Simulation summary

3R-silver indium oxide, +0.5% biaxial strain parallel to (0001) by PBEsol on HSE06 bands + SOC -> orientation-averaged electron mobility at 300 K 336.4 cm2/V·s, electron mobility μ_n (avg. in strained plane, T = 300 K) 301.9 cm2/V·s, out-of-plane component of the electron mobility μ_n under in-plane strain (300 K) 405.4 cm2/V·s, one-third of the trace of the hole mobility tensor at 300 K 15.25 cm2/V·s, mean in-plane hole mobility at 300 K (plane of strain) 16.75 cm2/V·s, μ_h (300 K, perpendicular to the strained plane) 12.26 cm2/V·s; vs lab value: AgInO2 (delafossite, R-3m): electron mobility 1.4 cm²/(V s) (film, 3.3e+20 carriers per cm³, 298 K, Hall mobility, Sn-doped, degenerate n-type)
ZnO (zinc(II) oxide) [No. 216], +1% biaxial strain parallel to (111) by PBEsol on HSE06 bands + SOC -> orientation-averaged electron mobility at 300 K 328.4 cm2/V·s, electron mobility μ_n (avg. in strained plane, T = 300 K) 334.2 cm2/V·s, out-of-plane component of the electron mobility μ_n under in-plane strain (300 K) 317.0 cm2/V·s; vs lab value: unstrained ZnO (zincite, P63mc): electron mobility 200 cm²/(V s) (lattice mobility)
AlBNP [No. 156] by PBEsol on HSE06 bands + SOC -> orientation-averaged electron mobility at 300 K 349.3 cm2/V·s, μ_e,ab (300 K) 285.3 cm2/V·s, c-axis electron mobility at 300 K 477.4 cm2/V·s, electron mobility μ_e in the loading direction at T = 300 K 285.3 cm2/V·s, electron mobility μ_e at 300 K averaged over directions normal to the stress axis 381.4 cm2/V·s, one-third of the trace of the hole mobility tensor at 300 K 185.0 cm2/V·s
antifluorite dimagnesium silicide, -1.6% biaxial strain parallel to (001) by PBEsol on HSE06 bands + SOC -> orientation-averaged electron mobility at 300 K 615.8 cm2/V·s, electron mobility μ_n (avg. in strained plane, T = 300 K) 555.7 cm2/V·s, out-of-plane component of the electron mobility μ_n under in-plane strain (300 K) 735.9 cm2/V·s, one-third of the trace of the hole mobility tensor at 300 K 212.9 cm2/V·s, mean in-plane hole mobility at 300 K (plane of strain) 223.9 cm2/V·s, μ_h (300 K, perpendicular to the strained plane) 190.8 cm2/V·s; vs lab value: unstrained Mg2Si (Fm-3m): hole mobility 65 cm²/(V s) (300 K, Hall mobility); unstrained Mg2Si (antifluorite, Fm-3m): electron mobility 400 cm²/(V s)